How well do first-principles methods describe Rb2CrF5 (Pnma)?

Volume: expt.: 16.11 Å³/atom (diffraction) | calculated: r²SCAN+U 16.13 Å³/atom; r²SCAN+rVV10 15.67 Å³/atom